Simulation summary

Compound  Space group  Case  Method  Remark  Result  expt.
La2Ni3ZnSi4  P-4m2  -  DFT-r2SCAN  -  net spin moment 0.00 μ_B/atom  -
Ti4ZnGa5  P4/m  -  DFT-r2SCAN  -  theoretical density 6.56 g/cm3; energy above the convex hull of competing phases 12 meV atom⁻¹; E_coh 3.92 eV/atom; DOS at the Fermi level 0.48 per eV per atom  -
Mg2ZnSe2S  Cmc21  -  DFT-r2SCAN  -  r2SCAN Boltzmann-transport lattice thermal conductivity κ_l along the best-conducting direction at 300 K 11.11 W/(m K)  -
CaGeO3 perovskite  Pnma  (120) surface  DFT-r2SCAN  -  surface energy 1.15 J/m²  -
AgNpSe2  P21/c  -  DFT-r2SCAN  -  formation enthalpy -1.26 eV/atom  -
Np2C3  I-43d  -  r2SCAN, for the best-conducting or the mean polarisation  above a zero of ε1 at 2.25 eV that is too damped to count  lowest plasmon energy for the most conductive or the average polarisation 16.26 eV  -
Ca3V2O8  Cmce  -  DFT-HSE06  -  formation enthalpy -2.89 eV/atom  Ca3V2O8 (R3c): formation enthalpy -3.01 eV/atom (298 K, thermochemical tables)
Zr21S8  I4/m  -  r2SCAN, from the optical spectrum  -  plasma frequency of the conduction electrons 2.14 eV  -
LiCa4In3  R-3m  -  DFT-r2SCAN  -  cell volume per atom 28.6 Å³/atom  -
Fe3P6O20  C2221  -  r2SCAN+U  -  phonon mean free path at 50% cumulative lattice thermal conductivity at 300 K (BTE, r2SCAN+U) 4.0 nm; relative weight of four-phonon processes in the scattering of heat-conducting phonons at 300 K (r2SCAN+U Boltzmann transport) 31.0 %  -
Ca6Zn2In  Immm  -  r2SCAN+rVV10  the magnetic order is undecided  net spin moment 0.01 μ_B/atom  -
BaMo2O4(PO4)2  P21/c  -  DD-r2SCANH with spin-orbit coupling  -  calculated band gap 5.94 eV  -
MnZrO3  R3c  -  r2SCAN+U  -  K_0 176 GPa  -
stannite Ag2CdGeSe4  -  -  DFT-HSE06  -  calculated min. direct gap 0.85 eV  -
Ga2V4O11  P-1  -  r2SCAN+U  -  formation enthalpy -2.35 eV/atom  -
LiMg3Ga3  Cmcm  (1 1 0) surface  DFT-r2SCAN  -  surface energy 0.72 J/m²  -